r2SCAN+rVV10 run on Li2CrO2 (Immm) finished: net magnetic moment μ = 0.0 μB per atom
DFT (PBE) run on ZrB12 (Fm-3m) finished: net magnetic moment μ = 0.0 μB per atom
hybrid DFT (HSE06) run on cubic SrMnO3 finished: Eg^HSE06 = 1.94 eV; vs experiment: SrMnO3 (4H hexagonal perovskite, P63/mmc): band gap = 2.5 eV (film, UV-Vis transmission)
DFT (r2SCAN) run on KLi2NbO4 (Ama2) finished: electronic contribution to the dielectric constant from r2SCAN = 2.85
DFT (PBE) run on Li2Cu2HfS4 (I-42m) finished: crystal density = 4.02 g/cc, E_hull (compound itself excluded from the hull) = 48 meV atom⁻¹, cohesive energy = 4.20 eV per atom
DFT (PBE) run on Hf4WOsSb2 (I4/mcm), NM calculation finished: E_form = -0.3 eV per atom
DFT (r2SCAN) run on LaMo4N5 (P4/mmm), NM calculation finished: bulk elastic modulus = 245 GPa
DFT (r2SCAN) run on bcc Sn (Im-3m) finished: E_form = 0.2 eV per atom; vs experiment: Sn (α, cubic, Fd-3m): formation enthalpy = -0.021 eV/atom (relative to β-Sn)
DFT (r2SCAN) run on Pa8Ni6Sn (R-3) finished: E_form = -0.3 eV per atom
hybrid DFT (HSE06) run on HfIBr (Pnma) finished: calculated Eg^dir = 1.14 eV
DFT (r2SCAN) run on LiGaSi2O6 (Aea2) finished: cell volume per atom = 13 Å³ per atom; vs experiment: LiGaSi2O6 (P21/c): volume = 10.08 Å³/atom (273 K, diffraction)
r2SCAN+D4 run on HClO (R-3) finished: net magnetic moment μ = 0.0 μB per atom